6H-perovskite Ba3LaRu2O9, point defect N_{O} (6-fold site), substituted fraction x = 1/18
functional: PBEsol0
total spin magnetic moment of the cell: 7 μ_B
maximum local spin moment: 1.559 μ_B

ordered Hf0.5Ti2.5NbN4 (space group I4/mmm, No. 139), point defect Fe_{Ti} (site 1 of 2), 20% Fe substitution
functional: GGA-PBEsol
lattice constant a: 6.087 Å
lattice constant c: 8.565 Å
avg. dopant–NN distance (6 neighbors): 2.215 Å
ΔV_atom/V_atom: 0.083 %

(10-10)-oriented NaN3 surface (space group R-3m, No. 166), film thickness 8.4 Å
functional: rMS-RPBEl
remark: doubtful: it includes the strain energy of another functional's geometry
surface formation energy: 0.4 J m-2

Ba2CuSi2O7 (space group P-42_1m, No. 113)
functional: r2SCANh
remark: doubtful
calculated maximum gap around the Fermi energy: 2.777 eV

Ca5Cu2In (space group Fmmm, No. 69), point defect V_{Ca} (q = 0) (9-fold site), calculated in a cell of 32 atoms
functional: DFT-LDA
N(E) within ~0.4 eV of E_F: 0.686 states/eV per atom

Al5NAs4 (space group Cm), (010) surface, 7.7 Å film
functional: DFT-LDA
calculated direct gap E_g,dir: 1.322 eV

FeIr3 (space group Pm-3m, No. 221), point defect Cd_{Fe}, substituted fraction x = 1/8
functional: HSE
N(E) within ~0.4 eV of E_F: 0.665 states/eV per atom
spin polarization near the Fermi level: 10.50 %
maximum local spin moment: 3.577 μ_B

(001)-oriented Pd5AuAl6 surface (space group P2/m, No. 10), film thickness 19.5 Å
functional: r²SCAN
N(E) within ~0.2 eV of E_F: 0.303 states/eV per atom

SrV2O6 (space group C2/m, No. 12)
functional: DFT-LDA
mean atomic volume: 12 Å^3/atom
expt.: SrV2O6 (Pnma): volume 12.49 Å³/atom (diffraction)

Sc5HfN4 (space group C2/m, No. 12)
functional: GGA-PBEsol
N(E) within ~0.2 eV of E_F: 0.386 states/eV per atom

ordered Ga0.875Al0.125As (space group Fmm2, No. 42)
functional: HSE
calculated maximum gap around the Fermi energy: 1.537 eV
calculated E_LUMO − E_HOMO: 1.537 eV

Co2AlSi2 (space group P-3m1), Ru substituting for Co, 1 in 12
functional: GGA-PBEsol
substitution energy: 0.7 eV

PbSnO3 (space group C2/c, No. 15)
functional: GAM
calculated maximum gap around the Fermi energy: 1.773 eV
calculated E_LUMO − E_HOMO: 1.773 eV
expt.: PbSnO3 (Fd-3m): band gap 2.8 eV (powder, UV-vis diffuse reflectance)

WSi3O8 (space group C222, No. 21)
functional: GGA-PBEsol
mass density: 5.689 g/cc
average nearest-neighbor distance: 1.805 Å
lattice constant a: 5.106 Å
unit-cell edge length b: 8.832 Å
lattice constant c: 5.126 Å
mean bond length at the W site for 6-fold coordination: 1.976 Å

PtNb2S4Se2 (space group C2/m, No. 12), point defect Pt_{S} (q = 0) (next to 3 Nb), 27-atom simulation cell, with respect to the elemental phases
functional: r²SCAN
remark: doubtful: it includes the strain energy of another functional's geometry
E_form: 1.7 eV

ordered ZrS0.5SeTe0.5 (space group Cm, No. 8)
functional: r2SCAN+D3(BJ)
average interlayer spacing: 6.395 Å

MgMoN2 (space group P63/mmc)
functional: DD-r2SCANH
calculated maximum gap around the Fermi energy: 1.200 eV
calculated E_LUMO − E_HOMO: 1.200 eV

Hf4Bi2SbP (space group P-3m1), Ga substituting for Sb, 1 in 4
functional: r²SCAN
lattice constant a: 3.942 Å
lattice constant c: 13.54 Å
avg. dopant–NN distance (6 neighbors): 2.661 Å
ΔV_atom/V_atom: -1.147 %

ordered GaSe0.5S0.5 (space group Cm, No. 8), point defect V_{Se} (q = 0) (site 3 of 3), 36-atom simulation cell, with respect to the elemental phases
functional: HSE06+D3(BJ)
remark: doubtful: it includes the strain energy of another functional's geometry
E_form: 3.2 eV

Si (space group P21/m), (010) surface, 5.8 Å film, hydrogen-capped
functional: GGA-PBEsol
CBM depth below vacuum: 3.0 eV

(100)-oriented SrGaP surface (space group Pnma, No. 62), film thickness 10.8 Å
functional: r²SCAN
average nearest-neighbor distance: 2.543 Å
separation of the film's two opposite outermost atomic planes: 9.531 Å
closest atom–atom distance: 2.256 Å

NbIr7 (space group Fm-3m, No. 225), point defect C_{i} (q = 0), calculated in a cell of 32 atoms
functional: r2SCAN+SOC
N(E) within ~0.4 eV of E_F: 0.693 states/eV per atom

Ti2PS2 (space group R-3m, No. 166), point defect Hf_{Ti}, substituted fraction x = 1/14
functional: r2SCAN+D3(BJ)
lattice constant a: 3.454 Å
lattice constant c: 25.75 Å
avg. dopant–NN distance (6 neighbors): 2.528 Å
ΔV_atom/V_atom: 1.352 %

Ti6Pt7Al16 (space group Fm-3m, No. 225), point defect Au_{Pt} (site 1 of 2), substituted fraction x = 1/7
functional: r²SCAN
substitution energy: 2.0 eV